DFT results

In the lab, unstrained Li3Sb (Fm-3m) shows a volume of 17.64 Å³/atom (diffraction). We ran DFT-PBE on Li3Sb in Fm-3m (-1.2% biaxial strain in the (111) plane) and found that its volume per atom is 17.2 A^3/atom.